First-principles data

According to r2SCAN+D3(BJ), Lu2CCl2 (R-3m) has a length of lattice vector a of 3.586 Å, a cell length c of 27.07 Å, a volumetric mass density of 7.151 g cm⁻³, a mean nearest-neighbour distance of 2.542 Å, a smallest first-neighbour distance of carbon of 2.441 Å and a distance from C to its farthest first-shell neighbor of 2.441 Å. Experiment gives it a = 3.602, c = 27.16 Å (3R). At the GGA-PBEsol level, KPtO6I (No. 149) (remark: doubtful) shows a length of lattice vector a of 5.195 Å and a mean nearest-neighbour distance of 2.026 Å. At the r²SCAN level, CaBe2Ge2-type LaPt2Ge2 shows a length of lattice vector a of 4.413 Å, a cell length c of 9.989 Å, a volumetric mass density of 11.51 g cm⁻³ and a mean nearest-neighbour distance of 2.672 Å. According to GGA-PBEsol, Cs4IrS4 (No. 12) (remark: not the ground state) has a length of lattice vector a of 11.13 Å, a unit cell dimension b of 7.853 Å, a cell length c of 7.187 Å, a volumetric mass density of 4.591 g cm⁻³, a mean nearest-neighbour distance of 2.792 Å and a lattice angle β of the conventional cell of 101.1 degrees. At the r²SCAN level, Sr4CaZn (P4/mmm) (-1.2% biaxial strain in the (001) plane) shows a length of lattice vector a of 3.982 Å, a cell length c of 16.61 Å, a volumetric mass density of 2.874 g cm⁻³, a mean nearest-neighbour distance of 3.680 Å, a smallest first-neighbour distance of calcium of 3.982 Å and a distance from Ca to its farthest first-shell neighbor of 4.155 Å. At the GGA-PBEsol level, Cr4Al11 (No. 2) (uniaxial strain ∥ [100]: +2.4%) shows a length of lattice vector a of 5.159 Å, a unit cell dimension b of 5.101 Å, a cell length c of 8.826 Å, a volumetric mass density of 3.823 g cm⁻³, a mean nearest-neighbour distance of 2.507 Å and a smallest first-neighbour distance of aluminum of 2.457 Å. According to r²SCAN, ScRu2P2 (I4/mmm) has a length of lattice vector a of 3.992 Å, a cell length c of 9.213 Å, a volumetric mass density of 6.989 g cm⁻³ and a mean nearest-neighbour distance of 2.433 Å. At the GGA-PBEsol level, Fe3Pd3Ni2 (Pmmm) shows a length of lattice vector a of 3.608 Å, a unit cell dimension b of 3.707 Å, a cell length c of 7.468 Å, a volumetric mass density of 10.04 g cm⁻³ and a mean nearest-neighbour distance of 2.558 Å. At the GGA-PBEsol level, Heusler Co2MnGa shows a length of lattice vector a of 5.656 Å, a volumetric mass density of 8.905 g cm⁻³ and a mean nearest-neighbour distance of 2.449 Å. In the lab, it shows a = 5.767 Å. At the GGA-PBEsol level, FeCoSi (No. 62) (-1.2% isotropic strain within the (010) plane) shows a length of lattice vector a of 4.742 Å, a cell length c of 6.950 Å, a volumetric mass density of 7.771 g cm⁻³, a mean nearest-neighbour distance of 2.288 Å, a smallest first-neighbour distance of cobalt of 2.276 Å and a distance from Co to its farthest first-shell neighbor of 2.635 Å. When FeCoSi (Pnma) is measured, a = 4.942, b = 3.776, c = 7.172 Å (powder, Guinier X-ray diffraction, on the paper's own axes). According to r2SCAN+rVV10, SnSi9C2 (No. 156) has a length of lattice vector a of 3.784 Å, a cell length c of 18.18 Å, a volumetric mass density of 2.914 g cm⁻³ and a mean nearest-neighbour distance of 2.186 Å. At the HSE06 level, Mg2PbHg4Se7 (No. 160) (pressurized to 2 GPa) shows a length of lattice vector a of 4.289 Å, a cell length c of 75.69 Å, a volumetric mass density of 6.657 g cm⁻³, a mean nearest-neighbour distance of 2.621 Å, a smallest first-neighbour distance of lead of 2.856 Å and a distance from Pb to its farthest first-shell neighbor of 3.084 Å. According to r²SCAN, CaRh3Ge2 (No. 191) (uniaxial strain ∥ [0001]: -2%) has a length of lattice vector a of 5.677 Å, a cell length c of 3.642 Å, a volumetric mass density of 8.071 g cm⁻³, a mean nearest-neighbour distance of 2.588 Å, a smallest first-neighbour distance of calcium of 3.278 Å and a distance from Ca to its farthest first-shell neighbor of 3.642 Å. At the GGA-PBEsol level, Co2Pd2Ni3 (No. 160) shows a length of lattice vector a of 2.566 Å, a cell length c of 43.37 Å, a volumetric mass density of 10.21 g cm⁻³ and a mean nearest-neighbour distance of 2.476 Å. According to r²SCAN, Ca3Y (P4/nmm) has a length of lattice vector a of 3.884 Å, a cell length c of 21.44 Å, a volumetric mass density of 2.147 g cm⁻³, a mean nearest-neighbour distance of 3.754 Å and a shortest interatomic distance involving Y of 3.487 Å. According to r2SCAN+rVV10, MnVSe3 (No. 11) (+1.5% isotropic strain within the (001) plane) has a length of lattice vector a of 6.845 Å, a unit cell dimension b of 3.542 Å, a cell length c of 9.044 Å, a volumetric mass density of 5.490 g cm⁻³, a mean nearest-neighbour distance of 2.488 Å and a smallest first-neighbour distance of manganese of 2.470 Å. At the r²SCAN level, Pd7Sn3 (C2/m) (+3% biaxial strain in the (001) plane) shows a length of lattice vector a of 14.87 Å, a unit cell dimension b of 4.267 Å, a cell length c of 5.624 Å, a volumetric mass density of 10.83 g cm⁻³, a mean nearest-neighbour distance of 2.710 Å and a smallest first-neighbour distance of tin of 2.666 Å. At the GGA-PBEsol level, ZnHgAs2P2 (No. 1) (ordering with C2 symmetry, 67% of pairs unlike) shows a length of lattice vector a of 4.429 Å, a unit cell dimension b of 5.686 Å, a cell length c of 5.968 Å, a volumetric mass density of 6.184 g cm⁻³ and a mean nearest-neighbour distance of 2.385 Å. At the GGA-PBEsol level, Fe2Ni9Pb (P4/mmm) shows a length of lattice vector a of 3.594 Å, a cell length c of 10.66 Å, a volumetric mass density of 10.21 g cm⁻³ and a mean nearest-neighbour distance of 2.459 Å. At the r²SCAN level, Al5P2Sb3 (No. 44) shows a length of lattice vector a of 4.162 Å, a unit cell dimension b of 20.95 Å, a cell length c of 5.855 Å, a volumetric mass density of 3.656 g cm⁻³ and a mean nearest-neighbour distance of 2.484 Å. At the r²SCAN level, WAs2 (Cmc21) (-1.5% uniaxial strain along [001]) shows a length of lattice vector a of 3.318 Å, a unit cell dimension b of 11.76 Å, a cell length c of 5.227 Å, a volumetric mass density of 10.86 g cm⁻³, a mean nearest-neighbour distance of 2.457 Å and a smallest first-neighbour distance of arsenic of 2.389 Å. At the r²SCAN level, MoWIr4Ga2 (No. 123) shows a length of lattice vector a of 4.011 Å, a cell length c of 7.139 Å, a volumetric mass density of 17.17 g cm⁻³ and a mean nearest-neighbour distance of 2.658 Å. At the r²SCAN level, SnSi2O6 (C222) shows a length of lattice vector a of 5.188 Å, a unit cell dimension b of 9.555 Å, a cell length c of 5.870 Å, a volumetric mass density of 3.091 g cm⁻³, a mean nearest-neighbour distance of 1.646 Å and a smallest first-neighbour distance of oxygen of 1.608 Å. At the GGA-PBEsol level, Pt5PdCo6 (Immm) (+0.8% biaxial strain in the (001) plane) shows a length of lattice vector a of 3.782 Å, a unit cell dimension b of 7.392 Å, a cell length c of 11.16 Å, a volumetric mass density of 15.28 g cm⁻³, a mean nearest-neighbour distance of 2.617 Å and a smallest first-neighbour distance of palladium of 2.625 Å. According to r²SCAN, Ni2AgCu5 (C2/m) (+1% uniaxial strain along [001]) has a length of lattice vector a of 16.77 Å, a unit cell dimension b of 2.570 Å, a cell length c of 4.460 Å, a volumetric mass density of 9.416 g cm⁻³, a mean nearest-neighbour distance of 2.499 Å and a smallest first-neighbour distance of copper of 2.465 Å. At the r²SCAN level, Ag2CuAu9 (No. 12) (+1.5% isotropic strain within the (100) plane) shows a length of lattice vector a of 13.79 Å, a unit cell dimension b of 5.902 Å, a cell length c of 5.084 Å, a volumetric mass density of 16.47 g cm⁻³, a mean nearest-neighbour distance of 2.820 Å and a smallest first-neighbour distance of silver of 2.869 Å. At the r²SCAN level, brownmillerite barium indate (uniaxial strain ∥ [010]: +2%) shows a length of lattice vector a of 16.54 Å, a unit cell dimension b of 6.268 Å, a cell length c of 5.976 Å, a volumetric mass density of 6.266 g cm⁻³, a mean nearest-neighbour distance of 2.224 Å and a smallest first-neighbour distance of barium of 2.648 Å. Experiment gives Ba2In2O5 (Ima2) a = 16.754, b = 6.105, c = 5.973 Å (diffraction, on the paper's own axes). According to HSE06, Sr2YBiO2Te3 (No. 8) has a length of lattice vector a of 14.32 Å, a unit cell dimension b of 4.280 Å, a cell length c of 9.654 Å, a volumetric mass density of 5.851 g cm⁻³, a mean nearest-neighbour distance of 2.493 Å and a lattice angle β of the conventional cell of 121.6 degrees. According to r²SCAN, Mn2Pd4InSb (No. 166) has a length of lattice vector a of 4.530 Å, a cell length c of 22.16 Å, a volumetric mass density of 9.765 g cm⁻³ and a mean nearest-neighbour distance of 2.751 Å. According to r²SCAN, VNiAs (No. 62) (uniaxial strain ∥ [100]: +3%) has a length of lattice vector a of 6.346 Å, a unit cell dimension b of 3.469 Å, a cell length c of 7.087 Å, a volumetric mass density of 7.857 g cm⁻³, a mean nearest-neighbour distance of 2.363 Å and a smallest first-neighbour distance of arsenic of 2.277 Å. According to r2SCAN+D3(BJ), HfTaW6S12Se4 (No. 44) (pressurized to 1 GPa) has a length of lattice vector a of 3.242 Å, a unit cell dimension b of 49.49 Å, a cell length c of 5.612 Å, a volumetric mass density of 7.979 g cm⁻³, a mean nearest-neighbour distance of 2.454 Å and a smallest first-neighbour distance of selenium of 2.546 Å. At the r²SCAN level, 15R-ZnS (R3m) shows a length of lattice vector a of 3.807 Å, a cell length c of 46.82 Å, a volumetric mass density of 4.129 g cm⁻³ and a mean nearest-neighbour distance of 2.334 Å. Measurements on it find a = 3.82, c = 46.8 Å (15R, hexagonal axes). Measurements on ZnS (wurtzite, P63mc) find a density of 4 g/cm³ (293 to 298 K).